When trigonal Mg1 Pb1 Se2 (P3m1) (under an applied pressure of 2 GPa) is calculated with DFT (PBE), the calculated smallest direct gap is 1.499 eV.
We ran DFT (PBE) on monoclinic ordered HfGe0.5Si1.5 (C2) and found that its density of states within about 0.2 eV of the Fermi level is 0.305 states/eV per atom.
We ran vdW-DF2 on C15 CaPt2 (Fd-3m) and found that its Poisson's ratio (Hill average) is 0.329, its longitudinal speed of sound in a polycrystal is 3.696 km/s, its transverse speed of sound in a polycrystal is 1.867 km/s and its elastic Debye temperature is 226.3 K.
When orthorhombic Ag2 Cu1 Sn1 (Pmm2) is calculated with DFT (PBE), the formation energy is 0.04 eV/atom.
When hexagonal Ba1 O3 Sn1 (P63/mmc) is calculated with DFT (PBEsol), the density is 6.223 g/cm³, the mean distance to the nearest neighbour is 2.263 Å, the lattice constant a is 5.873 Å, the lattice constant c is 5.432 Å and the mean distance from the Sn site to its 6 nearest neighbours is 2.095 Å. Measurements on Ba1 O3 Sn1 (Pm-3m) find a density of 7.23 g/cm³ (calculated from lattice parameter).
We ran r2SCAN+SOC on monoclinic Nb2 O8 Ti1 W1 (Cm) (uniaxial [001] strain of +1.5%) and found that its density of states within about 0.4 eV of the Fermi level is 0.318 states/eV per atom.
We ran r2SCAN0 on orthorhombic As1 Cl1 Fe1 (Pmn21) (under an applied pressure of 2.5 GPa) and found that its calculated smallest direct gap is 2.681 eV.
We ran revPBE on Cs3KAg2Sb2 (Pm) (-1.5% biaxial strain in the (001) plane) and found that its calculated band gap is 1.18 eV.
When trigonal ordered ReS0.75Se0.75Te0.5 (P3m1) (at the lattice parameters of W4S3Se3Te2) is calculated with rev-vdW-DF2, the mean distance to the nearest neighbour is 2.510 Å and the mean distance from the Re site to its 6 nearest neighbours is 2.540 Å.
We ran PET-OMat-S (machine-learned potential) on monoclinic Fe5 Mn1 (P2/m) (+1% (010) biaxial strain) and found that its energy relative to the unstrained cell is 2.094 meV/atom and its mean in-plane stress, positive in tension is 2.909 GPa.
We ran MEAM (force field) on tetragonal Fe3 Mn1 Ni12 (P4/mmm) and found that its volume is 11.2 Å³/atom.
When perovskite NaWO3 is calculated with DFT (PBE), the formation energy is -2.14 eV/atom.
When trigonal ordered W0.375Mo0.625N (P3m1) is calculated with DFT (PBE) (remark: doubtful: the average over energy may be far from the value at the Fermi level itself, and can even change the other way), the density of states within about 0.4 eV of the Fermi level is 0.400 states/eV per atom.
We ran r2SCAN meta-GGA on Ba2ScTaO6 (P4/mmm) and found that its lowest optical phonon at the zone centre (negative if imaginary) is -99.96 cm⁻¹, its mean electronic relative permittivity is 4.648 and its long-wavelength refractive index (mean over directions) is 2.156.
When Ba2InNbO6 (P4/mmm) is calculated with DFT (PBEsol), the volume is 14.2 Å³/atom.
When an ultrathin sheet of Bi1 Ge1 Sc1 Se4 is calculated with r2SCAN meta-GGA, the mean distance to the nearest neighbour is 2.764 Å, the height between the outermost atoms is 9.892 Å, the lattice constant a is 4.009 Å and the mean distance from the Se site to its first shell of neighbours is 2.848 Å.
We ran rev-vdW-DF2 on Cd5SeTe4 (I4/mmm) (remark: without LO-TO splitting) and found that its highest zone-center phonon frequency is 136 cm-1.
We ran r2SCAN+rVV10 on tetragonal O5 Ta1 V1 (I4mm) and found that its calculated band gap is 0.42 eV.
We ran r2SCAN+rVV10 on a sheet of TlI (+1.5% biaxial strain in its plane) and found that its energy relative to the unstrained cell is 2.384 meV/atom and its mean in-plane stress, positive in tension is 0.429 N/m.
We ran DFT (PBE) on trigonal Pb3 S1 Te2 (P-3m1) and found that its volume is 32.4 Å³/atom.
We ran Tersoff (force field) on rhombohedral Ge9 Si5 (R3m) (+0.8% (0001) biaxial strain) and found that its volume is 21.9 Å³/atom.
When rhombohedral Au7 Rb4 Sn2 (R-3m) (+2.25% (11-20) biaxial strain) is calculated with PET-OMAD-S (machine-learned potential), the volume is 30.1 Å³/atom. Experimentally, unstrained Au7 Rb4 Sn2 (R-3m) has a volume of 29.88 Å³/atom (diffraction).
When monoclinic O8 Sc1 Ta2 Y1 (P2) (-1.6% (001) biaxial strain) is calculated with DFT (PBEsol), the lattice constant a is 4.882 Å, the lattice constant b is 5.561 Å, the lattice constant c is 5.235 Å, the density is 7.307 g/cm³, the mean distance to the nearest neighbour is 1.959 Å and the shortest distance from Ta to its first shell of neighbours is 1.880 Å.
We ran DFT (PBE) on hexagonal C2 V1 W1 (P-6m2) and found that its density of states at the Fermi level is 0.536 states/eV per atom, its mean Fermi velocity is 4.733 10⁵ m/s, its shear modulus (Hill average) is 104.2 GPa, its Young's modulus (Hill average) is 277.5 GPa, its Poisson's ratio (Hill average) is 0.332 and its longitudinal speed of sound in a polycrystal is 6.636 km/s.
We ran SCAN on an ultrathin sheet of ordered Sn0.5Ge0.5Se2 (in-plane strain: -2.4%, biaxial) (remark: doubtful: the gap is so narrow that the bands may be inverted) and found that its mean electron effective mass is 0.36 m_e.
When rhombohedral As2 Pb1 Si1 (R3m) is calculated with PBE+D3(BJ), the formation energy is 0.16 eV/atom.
When monoclinic ordered Ge0.75Si0.25 (C2/m) (-1% (001) biaxial strain) is calculated with DFT (PBEsol), the volume is 21.9 Å³/atom.
We ran PET-OMat-S+D3(BJ) (machine-learned potential) on trigonal Mg1 S2 Se1 Zn2 (P3m1) and found that its volume is 21.5 Å³/atom.
We ran r2SCAN meta-GGA on orthorhombic Ag1 Sc1 Se2 (P212121) and found that its hole mass (harmonic mean over directions) is 0.608 m_e.
When monoclinic ordered AlP0.75As0.25 (Cm) is calculated with DFT (PBEsol), the mean distance from the Al site to its 4 nearest neighbours is 2.391 Å.
When trigonal ordered Mg0.25Cd0.5Zn0.25O (P3m1) (+2.4% biaxial strain in (10-10), no Poisson relaxation) is calculated with HSE06 hybrid DFT, the calculated smallest direct gap is 1.496 eV.
When marcasite FeS2 (Pnnm) (uniaxial [001] strain of -0.8%) is calculated with DFT-LDA, the lowest optical phonon at the zone centre (negative if imaginary) is 213.6 cm⁻¹.